DFT results

foordite tin niobate was studied in r2SCAN, where its calculated bandgap equals 1.93 eV. Experimentally, it has a band gap of 2.4 eV.

tetragonal TlNa<sub>2</sub>PSe<sub>4</sub> (I-42m) was studied in HSE06, where its calculated bandgap equals 2.83 eV.

Within HSE06, Tl2NiH4 (I4/mmm) is found to have a calculated bandgap of 0.00 eV.

cubic Rb$_{2}$NaFeBr$_{6}$ (Fm$\bar{3}$m) was studied in HSE06 (remark: not the ground state), where its calculated bandgap equals 2.19 eV.

Within PBEsol, orthorhombic HfGe (Immm) (on the lattice of TaGe) is found to have a calculated bandgap of 0.00 eV. Experiment gives unstrained HfGe (Pnma) a band gap of 0 eV (metallic, no gap).

Within r2SCAN, monoclinic Nb$_{2}$MnSe$_{4}$ (C2/m) (spins alternating (010) planes) is found to have a calculated bandgap of 0.00 eV.

rhombohedral Pb$_{3}$Sn$_{2}$S$_{3}$Te$_{2}$ (R3m) was studied in HSE06, where its calculated bandgap equals 0.46 eV.

Within mBEEF, trigonal Tl$_{3}$ErV$_{2}$O$_{8}$ (P$\bar{3}$m1) is found to have a calculated bandgap of 1.94 eV.

Within r2SCAN-L, antiperovskite Ti$_{3}$AlN (+3.6% uniaxial strain along [001]) is found to have a calculated bandgap of 0.00 eV.

rhombohedral hexalithium uranate (Li$_{6}$UO$_{6}$) (R$\bar{3}$m) (+3% uniaxial strain along [1-100]) was studied in DD-RSH-CAM, where its calculated bandgap equals 6.54 eV.

Within r2SCAN+rVV10, orthorhombic Sr$_{2}$CuAuIn$_{4}$ (Amm2) is found to have a calculated bandgap of 0.00 eV.

orthorhombic FeCuSi (Cmcm) (at 4 GPa) was studied in HSE06, where its calculated bandgap equals 0.00 eV.

IrNiPd4 (No. 38) (+1.5% biaxial strain in the (001) plane, other dimensions held) was studied in PBEsol, where its calculated bandgap equals 0.00 eV.

tetragonal FeGa$_{4}$ (P4/mmm) was studied in HSE06, where its calculated bandgap equals 0.00 eV.

Within GW (G₀W₀@HSE06), trigonal HfSn$_{2}$PtS$_{8}$ (P3m1) (+3.6% biaxial strain in the (0001) plane, other dimensions held) is found to have a calculated bandgap of 1.61 eV.

Within OFR2, tetragonal Fe$_{5}$PbAl$_{4}$ (P4/mmm) is found to have a calculated bandgap of 0.00 eV.

Within r2SCAN+rVV10, monoclinic Pb$_{2}$HgO$_{2}$Cl$_{2}$ (C2/m) (+2.4% biaxial strain in the (010) plane, other dimensions held) is found to have a calculated bandgap of 2.63 eV.

Within SCAN, trigonal Sn$_{3}$SeTe$_{2}$ (P$\bar{3}$m1) (on the lattice of Pb3SeTe2) (remark: doubtful: the gap is so narrow that the bands may be crossed or inverted) is found to have a calculated bandgap of 0.04 eV.

Within HSE06, hexagonal Pd$_{2}$Pb (P6$_{3}$/mmc) is found to have a calculated bandgap of 0.00 eV.

Ga2SeS (R3m) (R3m order with 33% unlike pairs) was studied in HSE06+D3, where its calculated bandgap equals 2.16 eV.

Within PBEsol+SOC, MnNiSi (P63/mmc) is found to have a calculated bandgap of 0.00 eV.

trigonal In$_{3}$AlNAs$_{3}$ (P3m1) (+2.4% biaxial strain in the (0001) plane, other dimensions held) was studied in PBEsol, where its calculated bandgap equals 0.00 eV.

Within evGW0@PBEsol, triclinic Hf$_{2}$ZrSnS$_{8}$ (P1) is found to have a calculated bandgap of 1.20 eV.

Within LDA, cubic Mn$_{2}$CoSi (F$\bar{4}$3m) (on the lattice of Mn2CoZn) is found to have a calculated bandgap of 0.00 eV.

Within r2SCAN, monoclinic Co$_{2}$NiCu$_{5}$ (C2/m) is found to have a calculated bandgap of 0.00 eV.

orthorhombic LaAuO$_{3}$ (Ama2) was studied in r2SCAN0, where its calculated bandgap equals 4.44 eV.

Within HSE06, orthorhombic Rh$_{7}$Ni$_{5}$ (Pmm2) is found to have a calculated bandgap of 0.00 eV.

monoclinic HfV$_{2}$SnS$_{8}$ (P2/m) was studied in HSE06+D3(BJ) (remark: doubtful: the cell isn't fully relaxed), where its calculated bandgap equals 0.00 eV.

Within vdW-DF-cx, ZrPtSi3 (P2/m) is found to have a calculated bandgap of 0.00 eV.

Cs2GeCl5Br (I4mm) (+1.5% uniaxial strain along [001]) was studied in PBEsol, where its calculated bandgap equals 1.71 eV.

Cs2InCrCl6 (Fm-3m) was studied in r2SCAN50 (remark: not the ground state), where its calculated bandgap equals 4.59 eV.

Within HSE06, rhombohedral Tl$_{6}$WO$_{12}$ (R$\bar{3}$) is found to have a calculated bandgap of 1.36 eV.